DFT results

With optB88-vdW, we obtain for Sc2In2AlN5 [No. 166] a hole conductivity effective mass (directional harmonic mean) of 0.645 m_e.
With HSE06, we obtain for HfVPd2Si4 [No. 123] a calculated bandgap energy of 0.00 eV.
With PBEsol, we obtain for MgLuAlO4 [No. 74] (remark: without LO-TO splitting) an ω_max(Γ) of 656 cm-1.
Calculations on HfTiTaPd [No. 99] with SevenNet-0 (machine-learned potential) (remark: doubtful: it relaxed to a cell whose proportions differ from the given one's by over 8%) yield a B_0 of 159 GPa.
Calculations on Cu2HgSnS2Te2 [C2] with PET-OMAD-S (machine-learned potential) yield a B_0 of 58 GPa.
With LAK, we obtain for Ag2ZnSnS3Se [Cm] (remark: doubtful) a hole conductivity effective mass (directional harmonic mean) of 0.428 m_e.
Calculations on BeCd2ZnTe4 [R3m] with r²SCAN (remark: without LO-TO splitting) yield an ω_max(Γ) of 463 cm-1.
Calculations on LaRuRh2B [No. 123] (on the lattice of ScRuRh2B) with revTPSS yield a density of states within about 0.2 eV of the Fermi energy of 0.605 states/eV per atom.
Calculations on zinc gallium oxide spinel (+1.5% uniaxial strain along [110]) with HSE06 yield a lowest zone-centre optic mode frequency (negative when imaginary) of 131.2 cm-1.
With HSE06, we obtain for TiWCu [No. 129] (+1.2% biaxial strain in the (110) plane) a calculated bandgap energy of 0.00 eV.
Calculations on HfZrCu2 [No. 99] with r²SCAN+SOC yield a formation enthalpy of -0.15 eV atom⁻¹.
With GAM, we obtain for YPt2NiB [P4/mmm] a formation enthalpy of -0.50 eV atom⁻¹.
With SCAN+rVV10, we obtain for TaNbVN3 [No. 143] a density of states within about 0.4 eV of the Fermi energy of 0.262 states/eV per atom.
When Hf2Se3S (alloy, P-3m1) is measured, the band gap is 1.35 eV (300 K, optical absorption edge). With HSE06+D3(BJ), we obtain for Hf2Se3S [No. 164] a calculated bandgap energy of 1.25 eV.
Calculations on Hf8TeSeS2 [Imm2] with SevenNet-l3i5 (machine-learned potential) yield a Hill-averaged shear modulus G_H of 51.57 GPa, a VRH-averaged elastic modulus E of 133.7 GPa, a maximum zone-centre vibrational frequency of the computational cell of 324.8 cm-1, a ΔE_mix vs. P-6m2 Hf4SeS and P-6m2 Hf4TeS of 14.76 meV per atom, a Poisson's ratio (Voigt–Reuss–Hill average) of 0.296 and a polycrystalline longitudinal elastic wave velocity v_l of 3.991 km s⁻¹.
With MACE-MPA-0 (machine-learned potential), we obtain for YCuSe2 [No. 12] a formation enthalpy of -1.24 eV atom⁻¹.